First-principles data

Q: What does PET-OMAD-S (machine-learned potential) give for aluminium (space group P-62m)?
A: The V/N is 16 Å3/atom.
As measured, Al (Fm-3m) has a volume of 16.60 Å³/atom (diffraction).